DFT results

Calculations on YbAuSi [Imm2] with DFT-r2SCAN yield a mean atomic volume of 20 Å3/atom. In the lab, it shows a volume of 19.49 Å³/atom (diffraction).

Calculations on intermetallic Y5In2Sn [I4/mcm] with DFT-r2SCAN yield a mean atomic volume of 29 Å3/atom.

With r2SCAN+rVV10, we obtain for C8H14N2O9 [P21] a mean atomic volume of 8 Å3/atom.

Calculations on C12H8Br2N2O2 [P21/c] with r2SCAN+rVV10 yield a mean atomic volume of 11 Å3/atom. Measurements on it find a volume of 12.52 Å³/atom (290 K, diffraction).